BeCdSe₂ in I-42d, no. 122; DFT-r2SCAN; static dielectric constant: 9.5
CsLiTe in P-6m2, no. 187; DFT-PBEsol; static dielectric constant: 8.0
NaLaTe2 in R-3m; r2SCAN+D4; static dielectric constant: 14.1
Li₂Ta₂SeS₃ in P3m1, no. 156, uniaxial [1-100] strain of -1.5%; DFT-r2SCAN; static dielectric constant: 14.2
Rb₂AsOF₅ in I4mm, no. 107, +1% biaxial strain in (110), no Poisson relaxation; DFT-PBEsol; static dielectric constant: 6.1
ZnGePAs in Cc, no. 9; DFT-PBEsol (remark: doubtful); static dielectric constant: 15.8
ZnSc2SnN4 in I-4; DFT-PBEsol; static dielectric constant: 12.4
rutile germanium dioxide in P4₂/mnm, no. 136; r2SCAN+D3(BJ); static dielectric constant: 12.6; vs expt.: static permittivity = 14.5 (single crystal, in the basal plane, infrared reflectance)
lithium orthotantalate in C2/m, no. 12, ε_biax = -2% in the (001) plane; DFT-r2SCAN; static dielectric constant: 25.6
Ba₄SeTe₃ in Cmmm, no. 65; DFT-PBEsol; static dielectric constant: 13.6
Cs₂KLa₃Te₆ in C2/m, no. 12; DFT-PBEsol; static dielectric constant: 13.3
RaAlO₆I in P312, no. 149; r2SCAN+D4; static dielectric constant: 8.7
GaGeO₃ in P-31m, no. 162, uniaxial [11-20] strain of -1.2%; DFT-r2SCAN; static dielectric constant: 9.0
GaAlS₃ in Cc, no. 9; DFT-PBEsol; static dielectric constant: 9.9
In₄S₄TeSe in Imm2, no. 44, applied [010]–[001] shear of +3%; DFT-PBEsol; static dielectric constant: 8.6
LiAlSn2O6 in R3; DFT-r2SCAN; static dielectric constant: 11.2
Li2HfN2 in P-3m1; DFT-PBEsol; static dielectric constant: 31.4
ZnWN₂ in P6₃/mmc, no. 194; DFT-PBEsol; static dielectric constant: 32.8
NaCaIrH₆ in F-43m, no. 216; N12; static dielectric constant: 8.7
GaAlSb₂ in Pmm2, no. 25; DFT-PBEsol (remark: doubtful); static dielectric constant: 16.1
RbICl in P-1, no. 2; DFT-PBEsol; static dielectric constant: 8.2
RbO₂Cl in Cmcm, no. 63, ε_biax = -1% in the (001) plane; DFT-PBEsol; static dielectric constant: 6.6
BaSr₃Mg₂As₄ in Cm, no. 8, uniaxial [001] strain of -0.75%; DFT-PBEsol (remark: doubtful); static dielectric constant: 16.1
Cs5F4Cl in C2/m; DFT-PBEsol; static dielectric constant: 12.9
CsTaOCl₄ in C2, no. 5; r2SCAN+D3(BJ)-ATM; static dielectric constant: 7.0
RbAuSe in Cmcm, no. 63; r2SCAN+D3(BJ); static dielectric constant: 7.4
Ba₅SSe₄ in Immm, no. 71, uniaxial [010] strain of +0.8%; DFT-PBEsol; static dielectric constant: 14.5
HfO2 in Pmn21, +3.38% shear strain between [100] and [010]; DFT-PBEsol; static dielectric constant: 20.9; vs expt.: unstrained HfO2 (phase not stated): static permittivity = 25 (298 K)
K₂LuInO₄ in P2/m, no. 10; DFT-PBEsol; static dielectric constant: 12.9
BaSiCl₄F₂ in I4/mmm, no. 139; DFT-PBEsol; static dielectric constant: 7.2
RbCl₂F in P4/mmm, no. 123; DFT-r2SCAN (remark: doubtful: two programs disagree under PBEsol); static dielectric constant: 27.3
Ba₄PI₄Br in C2/m, no. 12, +1.6% biaxial strain in (100), no Poisson relaxation; DFT-PBEsol; static dielectric constant: 9.9